AgBi4Te7 (P-3m1) by HSE06+D3 => cell volume per atom 30.4 Å³/atom
NiWO4 (P2/c) by r²SCAN => MFP below which phonons contribute 50% of κ_lat at 300 K (r²SCAN, BTE) 41.0 nm, four-phonon scattering fraction for heat-carrying modes at 300 K from the Boltzmann transport equation with r2SCAN 3.9 %, r2SCAN gain in phonon thermal conductivity at 300 K with all elements monoisotopic 0.84 %
Sc4In2O (I4/mmm) by r²SCAN => bulk elastic modulus 83 GPa
Sr5Ta4O15 (P-3m1) by HSE => calculated smallest valence-to-conduction band separation at the same k-point 4.51 eV, calculated E_g (with SOC) 4.39 eV [measured: band gap 4.51 eV (powder, optical absorption), band gap 4.75 eV (hexagonal, powder)]
CuInSiTe4 (I-4) by r²SCAN => highest principal lattice thermal conductivity (LTC) at 300 K from an r2SCAN phonon BTE calculation 5.32 W m-1 K-1
La3ScO6(111) surface (Ia-3) by r²SCAN => E_vac − E_VBM 4.82 eV
LiPt3Be2 (P4/mmm), spin-orbit: if heavy by the Boltzmann equation for a metal (on r²SCAN's electron-phonon coupling, with PBEsol's spin-orbit correction) => phonon-limited electrical resistivity at 300 K (r2SCAN, including any spin-orbit correction) 3.37 micro-ohm cm, ρ_ph(300 K) along the most conductive axis 3.13 micro-ohm cm, ρ_max/ρ_min over crystal directions 1.27, r2SCAN electron mean free path at 300 K, including any spin-orbit correction 52.1 nm, r2SCAN Drude scattering time τ of electrons at 300 K, including any SOC correction 39.1 fs, r2SCAN resistivity of a square wire of width 8 nm at 300 K, including any spin-orbit correction 21.1 micro-ohm cm
Mg2TiIn4 (Cmmm) by GGA-PBEsol => magnetization M 0.00 μB/atom
Co2AlB2 (Cmmm) by r²SCAN => CIE 1976 a,b chroma 4, lightness index L* 69, red–green coordinate a* 3, CIE b* 2, lowest plasma energy E_p over electric-field directions 2.52 eV, intermediate-to-maximum principal plasma frequency ratio 0.97
Heusler Ni2HfSn by r²SCAN => width of the photon-energy interval showing hyperbolic behaviour 0.00 eV, CIE 1976 a,b chroma 2, lightness index L* 72.1, red–green coordinate a* -2, CIE b* 1, lowest plasma energy E_p over electric-field directions 4.14 eV
Bi6O8S (R-3) by r²SCAN => enthalpy of formation -1.18 eV atom⁻¹
Zn2GeS4 (I-42m), temperature: 300, mass of: Zn, mass: 30.0 by Boltzmann equation in the hybrid HSE06, with Zn's mass set to 30 => average lattice thermal conductivity at 300 K from the Boltzmann transport equation (HSE06, mass of one element changed) 13.32 W m-1 K-1, phonon thermal conductivity κ_ph in the best heat-conducting direction at 300 K from HSE06 Boltzmann transport, with the mass of one atomic species altered 18.93 W m-1 K-1, lattice thermal conductivity along the least conductive direction at 300 K (BTE, HSE06, atomic mass of one element changed) 10.51 W m-1 K-1, HSE06 BTE anisotropy factor of κ_lat (max/min over directions) at T = 300 K with the mass of one atomic species changed 1.80, mean lattice thermal conductivity κ_l at 300 K from HSE06 Boltzmann transport, with all elements monoisotopic and one assigned a different mass 13.76 W m-1 K-1, average phonon linewidth-to-frequency ratio at 300 K from the HSE06 Boltzmann transport equation with the mass of one element altered 0.93 %